Computed values

GW (G0W0@HSE06) predicts that TiSn2O6 (P-31m, #162) has a calculated VBM–CBM gap of 4.33 eV.
PBEsol predicts that CdZnSSe (R3m, #160) (sheared by +1.12% between the [1-100] and [0001] axes) has a reciprocal of the direction-averaged inverse hole effective mass of 0.275 mₑ, an elastic strain energy of 0.157 meV atom⁻¹ and a tangential stress of 0.194 GPa.
vdW-DF-cx predicts that Ti3Se5Te (R3) (on the lattice of Hf3Se5Te) has a calculated VBM–CBM gap of 0.00 eV.
LDA predicts that Ta2WTe3S3 (Cm, #8) has a density of states N(E) averaged over approximately E_F ± 0.2 eV of 0.277 states/eV per atom.
PBEsol predicts that Au3Cu (Pmmn, #59) ((001)-plane biaxial strain: +0.8%) has a volume of 15.8 Å3/atom. Experimentally, unstrained Au3Cu (Pm-3m) has a volume of 17.07 Å³/atom (diffraction).
HSE06 gives HfZr2Ni4Ge4 (Immm) (+0.5% uniaxial strain along [100]) a density of states N(E) averaged over approximately E_F ± 0.4 eV of 0.298 states/eV per atom, an elastic strain energy of 0.262 meV atom⁻¹ and a uniaxial tensile stress (negative in compression) of 1.127 GPa.
r2SCAN predicts that Lu2SSe2 (Imm2, #44) has a volume of 26.5 Å3/atom.
PBEsol gives Sr2HfTiO6 (P4/mmm, #123) a strong-absorption onset (α = 10 μm⁻¹) of 3.150 eV, a reflectance (589 nm) of 18.51 %, a real part of the complex refractive index at 589 nm of 2.510, a k at 589 nm of 0.005, a real part of the complex refractive index at 193 nm of 2.591 and a k at 193 nm of 0.970.
mTASK predicts that C6H4S4 (P2_1/c, #14) (under 3 GPa) has a reciprocal of the direction-averaged inverse hole effective mass of 1.567 mₑ.
PBEsol+DMFT gives Na3Mn2BiO6 (C2, #5) ((001)-plane biaxial strain: +1.5%) a maximum PM-phase persistent d-shell moment of 3.918 Bohr magnetons and a largest instantaneous d-shell moment m_inst of 3.990 Bohr magnetons.
SevenNet-0 (machine-learned potential) gives SrB2PtO6 (R-3) a lowest zone-centre optic mode frequency (negative when imaginary) of 108.9 cm-1.
PBEsol+DMFT gives Ti2Se3Te (P-6m2) a calculated VBM–CBM gap of 0.00 eV.
MACE-MPA-0 (machine-learned potential) gives Hf3Co2NiSi3 (P3m1, #156) a volume of 16.4 Å3/atom.
PBEsol+DMFT predicts that MnRh2WO8 (Cmmm, #65) has a maximum PM-phase persistent d-shell moment of 3.003 Bohr magnetons and a largest instantaneous d-shell moment m_inst of 3.172 Bohr magnetons.
HSE06 gives Pb3STe2 (Immm) (-1.5% biaxial strain in the (010) plane) an a-axis length of 4.390 Å, a unit-cell parameter b of 6.392 Å, a lattice parameter c of 13.24 Å, a density of 8.122 g cm⁻³, an average distance from each atom to its closest neighbor of 3.066 Å and a shortest Pb nearest-neighbour distance of 2.957 Å.
r2SCAN gives SrPtPb (P2_13, #198) ((001)-plane biaxial strain: +3%, cell clamped out of plane) a density of states N(E) averaged over approximately E_F ± 0.4 eV of 0.481 states/eV per atom, an elastic strain energy of 16.77 meV atom⁻¹ and an average in-plane stress (σ_xx + σ_yy)/2 (tensile > 0) of 2.818 GPa.